{"compound": "LaLuB12", "space_group": "Fm-3m", "method": "DFT (PBEsol)", "volume [Å3/atom]": 9.8}
{"compound": "orthorhombic TaWGe2Si2", "space_group": "Amm2", "method": "DFT (PBEsol)", "volume [Å3/atom]": 14.7}
{"compound": "rhombohedral scandium gallium aluminum oxide ScGaAl2O6", "space_group": "R3", "method": "DFT (r2SCAN)", "volume [Å3/atom]": 9.5}
{"compound": "rhombohedral LAO", "method": "PET-MAD-S 1.6 (machine-learned potential)", "volume [Å3/atom]": 10.8, "experiment": "volume = 10.85 Å³/atom (diffraction)"}
{"compound": "monoclinic Mn-Fe-Pt-Ni compound Mn2Fe2Pt5Ni7", "space_group": "P2", "method": "DFT (r2SCAN)", "volume [Å3/atom]": 12.8}
{"compound": "orthorhombic barium strontium bismuth antimonide Ba2Sr2BiSb", "space_group": "Imm2", "method": "DFT-LDA", "volume [Å3/atom]": 38.5}
{"compound": "PbGeP2", "space_group": "P3m1", "method": "DFT-LDA", "volume [Å3/atom]": 26.1}
{"compound": "monoclinic Hf-Au-Zn compound Hf4AuZn", "space_group": "C2/m", "method": "DFT (PBEsol)", "volume [Å3/atom]": 19.4}
{"compound": "rhombohedral potassium neodymium telluride KNdTe2", "space_group": "R-3m", "method": "DFT (PBEsol)", "volume [Å3/atom]": 36.2, "experiment": "volume = 36.97 Å³/atom (diffraction)"}
{"compound": "Sb2SSeI2", "space_group": "Pmc21", "method": "MACE-MPA-0+D3(BJ) (machine-learned potential)", "volume [Å3/atom]": 31.0}
{"compound": "Cu2Sb-type manganese aluminum germanide", "space_group": "P4/nmm", "method": "MACE-MPA-0 (machine-learned potential)", "volume [Å3/atom]": 14.7, "experiment": "volume = 15.15 Å³/atom (diffraction)"}
{"compound": "zinc blende gallium phosphide", "space_group": "F-43m", "method": "PBE+D3(BJ)", "volume [Å3/atom]": 20.7, "experiment": "volume = 20.24 Å³/atom (diffraction)"}
{"compound": "Sn3Ge4C3", "space_group": "Cm", "method": "SevenNet-0 (machine-learned potential)", "remark": "doubtful: it relaxed to a cell whose proportions differ from the given one's by over 8%", "volume [Å3/atom]": 18.6}
{"compound": "trigonal Hf2TiCN2", "space_group": "P3m1", "method": "DFT (PBEsol)", "volume [Å3/atom]": 11.0}
{"compound": "tetragonal sodium gallium sulfide NaGaS2", "space_group": "I-42d", "method": "PET-MAD-S 1.6 (machine-learned potential)", "volume [Å3/atom]": 22.8}
{"compound": "monoclinic lithium hafnium molybdenum oxide Li2HfMoO6", "space_group": "C2", "method": "DFT (PBE)", "volume [Å3/atom]": 12.6}
{"compound": "C11b niobium disilicide", "method": "DFT (PBE)", "volume [Å3/atom]": 14.8, "experiment": "NbSi2 (P6222): volume = 14.60 Å³/atom (diffraction)"}
{"compound": "orthorhombic Zr-Sc-Ag-Hg compound ZrScAgHg5", "space_group": "Amm2", "method": "DFT (r2SCAN)", "volume [Å3/atom]": 20.8}
{"compound": "Sn3PbSe2Te2", "space_group": "I4/mmm", "method": "SevenNet-l3i5 (machine-learned potential)", "volume [Å3/atom]": 30.9}
{"compound": "monoclinic Sn2Ge2S5Se3", "space_group": "Cm", "method": "SevenNet-l3i5 (machine-learned potential)", "volume [Å3/atom]": 23.9}
{"compound": "trigonal tungsten molybdenum nitride WMoN2", "space_group": "P3m1", "method": "DFT (PBEsol)", "volume [Å3/atom]": 11.6}
{"compound": "ilmenite sodium niobate", "method": "DFT (PBEsol)", "volume [Å3/atom]": 12.8, "experiment": "volume = 12.83 Å³/atom (diffraction)"}
{"compound": "anatase titanium dioxide", "method": "DFT (PBE)", "volume [Å3/atom]": 11.7, "experiment": "volume = 11.36 Å³/atom (diffraction)"}
{"compound": "trigonal Ti8V2C3N3", "space_group": "P3m1", "method": "GFN1-xTB (tight binding)", "volume [Å3/atom]": 10.8}